{"formula": "CoCu2", "sg": "I4/mmm", "case": "(110) in-plane biaxial strain of +2%, no out-of-plane cell relaxation", "xc": "vdW-DF-cx", "total magnetic moment per atom [Bohr magnetons per atom]": 0.53}
{"formula": "moschelite (HgI)", "xc": "r2SCAN+D3(BJ)", "electron band mass [m_0]": 0.21}
{"formula": "SnSi2", "sg": "I-4m2", "xc": "PET-MAD-S 1.6 (machine-learned potential)", "remark": "without LO-TO splitting", "maximum zone-center phonon frequency (no LO-TO splitting) [cm-1]": 442}
{"formula": "MnNiC2O6", "sg": "R-3", "xc": "PET-OMat-S (machine-learned potential)", "bulk modulus B [GPa]": 109}
{"formula": "Zr3SeS5", "case": "sheet", "xc": "DFT-PBEsol", "valence band maximum below the vacuum level [eV]": 6.20}
{"formula": "Ti2S3Se", "case": "sheet, -1% uniaxial strain along a shortest lattice vector", "xc": "DFT-PBE", "elastic strain energy [meV per atom]": 0.868, "uniaxial stress as force per unit width (positive for tension) [N/m]": -0.758}
{"formula": "Ag2V3S6Te", "sg": "P-62m", "case": "uniaxially strained by +1.2% along [1-100]", "xc": "vdW-DF", "DOS near E_F (about ±0.4 eV) [states/eV per atom]": 0.470}
{"formula": "Y2In2AlN5", "sg": "R-3m", "xc": "MACE-MPA-0+D3(BJ) (machine-learned potential)", "lowest zone-center optical phonon frequency (negative if imaginary) [cm-1]": 71.27}
{"formula": "Sb2SeTe2", "sg": "R3m", "case": "uniaxially strained by +1% along [11-20]", "xc": "r2SCAN+D3(BJ)", "average volume per atom [Å³/atom]": 30.7, "experiment": "unstrained Sb2SeTe2 (R-3m): volume = 30.32 Å³/atom (302 K, diffraction)"}
{"formula": "WReS4", "sg": "P-6m2", "case": "6 GPa", "xc": "rev-vdW-DF2", "relative volume change [%]": -8.961}
{"formula": "ScTaO4", "sg": "P-4m2", "xc": "LAK", "calculated min. direct gap [eV]": 3.633}
{"formula": "Si2GeSn", "sg": "R3m", "case": "-2.4% biaxial strain in the (0001) plane", "xc": "GFN1-xTB (tight binding)", "elastic strain energy [meV per atom]": 13.30, "avg. in-plane stress (+ = tension) [GPa]": -3.501}
{"formula": "GaF3", "sg": "R-3c", "xc": "GW (G0W0 from PBE)", "calculated E_gap [eV]": 8.47, "experiment": "band gap = 9.8 eV"}
{"formula": "LaMnCuIr2As12", "sg": "P-1", "xc": "DFT-PBE", "average volume per atom [Å³/atom]": 18.8}
{"formula": "Cd2HgZnS4", "sg": "P3m1", "case": "P3m1 atomic arrangement with 10% mixed pairs", "xc": "DFT-PBEsol", "heat of formation [eV atom⁻¹]": -0.53}
{"formula": "Pb2Si3C3Sn2", "sg": "R3m", "xc": "rVV10", "DOS near E_F (about ±0.2 eV) [states/eV per atom]": 0.224}
{"formula": "Ru", "case": "2 GPa", "xc": "WC", "DOS near E_F (about ±0.2 eV) [states/eV per atom]": 0.793, "mean Fermi speed [10⁵ m/s]": 6.585}
{"formula": "SiC", "sg": "Pmm2", "case": "+4.5% biaxial strain in the (100) plane", "xc": "DFT (r2SCAN)", "DOS near E_F (about ±0.4 eV) [states/eV per atom]": 0.164}
{"formula": "AgNi2Al", "sg": "P3m1", "case": "ε_biax = -3.6% in the (10-10) plane", "xc": "DFT-PBE", "unit-cell parameter c [angstrom]": 8.062, "crystal density [g/cc]": 7.946, "mean NN distance [angstrom]": 2.472, "minimum first-shell coordination distance d_min of Al [angstrom]": 2.404, "maximum first-shell bond length around aluminum [angstrom]": 2.804, "out-of-plane strain normal to (10-10) [%]": 4.023}
{"formula": "SnGeTe2", "sg": "R-3m", "xc": "SCAN", "remark": "doubtful: the gap is so narrow that the bands may be crossed or inverted", "calculated min. direct gap [eV]": 0.098}
{"formula": "GaP", "xc": "DFT (r2SCAN)", "electron band mass [m_0]": 0.31, "experiment": "electron mass = 0.25 m_e (n-type, cyclotron mass, B along [100], pulsed-field cyclotron resonance)"}
{"formula": "Fe3Co8Pd", "sg": "P2/m", "case": "-2% biaxial strain in the (010) plane", "xc": "PET-OMat-S (machine-learned potential)", "average volume per atom [Å³/atom]": 11.3}
{"formula": "PtNiSi2", "sg": "P21", "case": "ε_biax = +1% in the (001) plane", "xc": "DFT-PBEsol", "maximum first-shell bond length around platinum [angstrom]": 2.867, "out-of-plane strain normal to (001) [%]": -1.339}
{"formula": "SnHgSeTe", "sg": "Pm", "xc": "DFT-PBEsol", "average volume per atom [Å³/atom]": 27.0}
{"formula": "KBiSn2O6", "sg": "Fm-3m", "xc": "HSEsol", "calculated min. direct gap [eV]": 2.446}
{"formula": "alpha-WB", "sg": "I41/amd", "xc": "DFT (LDA)", "DOS near E_F (about ±0.2 eV) [states/eV per atom]": 0.301}
{"formula": "Sn2Si3Ge5", "sg": "I-4m2", "case": "+1.2% biaxial strain in the (001) plane", "xc": "DFT-PBEsol", "out-of-plane strain normal to (001) [%]": -1.014}
{"formula": "AuPbO2", "sg": "P63/mmc", "case": "-1.6% uniaxial strain along [0001]", "xc": "DFT-PBEsol", "average volume per atom [Å³/atom]": 18.3}
{"formula": "W5Nb", "sg": "Cmmm", "xc": "rSCAN", "DOS near E_F (about ±0.2 eV) [states/eV per atom]": 0.390}
{"formula": "GaAlInP3", "sg": "P3m1", "case": "P3m1 atomic arrangement with 33% mixed pairs", "xc": "PBEsol0", "calculated E_gap [eV]": 2.63}
{"formula": "In2GaSb3", "sg": "Imm2", "xc": "DFT (r2SCAN)", "remark": "without LO-TO splitting", "maximum zone-center phonon frequency (no LO-TO splitting) [cm-1]": 206}
{"formula": "6H-Ba3Ir2CoO9", "xc": "PBE+U", "average volume per atom [Å³/atom]": 13.8}